K$_{2}$Sb$_{2}$HfS$_{6}$ (space group #147)
functional: HSEsol
calculated direct band gap: 2.474 eV

GeSi$_{5}$N$_{8}$ (space group #6)
functional: AM05
calculated direct band gap: 4.061 eV

GeAsSe, sheet, in-plane uniaxial ε = +2%, ⊥ shortest lattice translation
functional: GLLB-SC
calculated direct band gap: 2.956 eV

Na$_{3}$AsSe$_{4}$ (space group #217)
functional: GW (G0W0 from PBE)
calculated direct band gap: 1.657 eV

Ga2AlNAs2 (space group Pm)
functional: HSE06+D3(BJ)
calculated direct band gap: 0.226 eV

In2Ga3N5 (space group R3m), -1.2% biaxial strain in the (0001) plane
functional: PBEsol
remark: doubtful: the gap is so narrow that the bands may be crossed or inverted
calculated direct band gap: 0.136 eV
measured: In2Ga3N5 (alloy, P63mc): band gap 2.05 eV (film, optical transmission)

Y4MgZnS8 (space group F-43m), -0.75% uniaxial strain along [111]
functional: r2SCAN
calculated direct band gap: 1.571 eV

B$_{2}$NP (space group #12)
functional: rev-vdW-DF2
calculated direct band gap: 1.088 eV

Hf$_{3}$TiS$_{8}$ (space group #115)
functional: HSE06
calculated direct band gap: 1.220 eV

Ba$_{2}$ZrSnO$_{6}$ (space group #225), at 2 gigapascals
functional: PBEsol
calculated direct band gap: 4.327 eV
measured: BaZr0.5Sn0.5O3 (alloy, Pm-3m) at ambient pressure: band gap 4.2 eV (UV-vis diffuse reflectance at room temperature)

beta-TeO$_{3}$
functional: GW (G0W0 from PBE)
calculated direct band gap: 2.833 eV

InB$_{7}$N$_{8}$ (space group #35)
functional: HSE06@PBE
calculated direct band gap: 4.105 eV